Calculated properties

HSE06 predicts that Tl4TiO4 (I-4) has a volume per atom of 24.6 Å^3/atom.
r²SCAN gives Sc₆BeZnN₂ (scandium beryllium zinc nitride) (Fm-3m, cubic) a volume per atom of 16.7 Å^3/atom.
r²SCAN predicts that K₂FeGeTe₄ (C2, monoclinic) has a volume per atom of 36.6 Å^3/atom.
r²SCAN predicts that LaLuSe₂ (lanthanum lutetium selenide) (Fd-3m, cubic) has a volume per atom of 25.1 Å^3/atom.
r²SCAN gives Na₂Zn₃O₄ (sodium zinc oxide) (C2/m, monoclinic) a volume per atom of 12.4 Å^3/atom.
r²SCAN gives BaTaNbO₆ (barium tantalum niobium oxide) (P312, trigonal) a volume per atom of 15.6 Å^3/atom.
r2SCAN+rVV10 gives KTaS₃ (potassium tantalum sulfide) (Pna2₁, orthorhombic) a volume per atom of 24.8 Å^3/atom.
r²SCAN predicts that Sr₂PCl (I4₁/amd, tetragonal) has a volume per atom of 29.8 Å^3/atom.
r²SCAN predicts that Sr₂Sb₃ (strontium antimonide) (I4/mmm, tetragonal) has a volume per atom of 33.9 Å^3/atom.
PBEsol predicts that Ni₄IrTe₄ (nickel iridium telluride) (Fm-3m, cubic) has a volume per atom of 20.1 Å^3/atom.
r2SCAN+rVV10 gives the Rb-Pt-Ag compound Rb₃Pt₂Ag (Ibam, orthorhombic) a volume per atom of 35.7 Å^3/atom.
r²SCAN gives UPtAs (uranium platinum arsenide) (Cc, monoclinic) a volume per atom of 21.4 Å^3/atom.
rev-vdW-DF2 predicts that SnO (tin oxide) (P2₁/c, monoclinic) has a volume per atom of 20.1 Å^3/atom. Measurements on SnO (P4/nmm) find a volume of 17.46 Å³/atom (diffraction).
r²SCAN gives Li3Bi (P6/mmm) a volume per atom of 28.7 Å^3/atom.
r²SCAN gives Mg₂RuH₆ (magnesium ruthenium hydride) (Fm-3m, cubic) a volume per atom of 8.0 Å^3/atom.
r2SCAN+rVV10 gives PaUO₅ (protactinium uranium oxide) (Ima2, orthorhombic) a volume per atom of 13.9 Å^3/atom.
r²SCAN predicts that YIr₂B₂ (yttrium iridium boride) (Fddd, orthorhombic) has a volume per atom of 14.6 Å^3/atom. In the lab, it shows a volume of 14.40 Å³/atom (diffraction).
r2SCAN+rVV10 gives MgPt(CN)₆ (Fm-3m, cubic) a volume per atom of 21.3 Å^3/atom.
PBE predicts that PrZn2 (P6/mmm) has a volume per atom of 22.4 Å^3/atom.
r2SCAN+D3 gives MgVO₂(OH)₂ (P2₁/c, monoclinic) a volume per atom of 8.0 Å^3/atom.
r2SCAN+rVV10 gives NbVO3(OH) (Cc) a volume per atom of 9.9 Å^3/atom.
r2SCAN+U gives CrNbVO₆ (chromium niobium vanadium oxide) (Pc, monoclinic) a volume per atom of 10.6 Å^3/atom.
PBE predicts that Ca₃CrN₄ (calcium chromium nitride) (Pmn2₁, orthorhombic) has a volume per atom of 15.7 Å^3/atom.
PBE gives RbNbF6 (Fm-3m) a volume per atom of 27.2 Å^3/atom.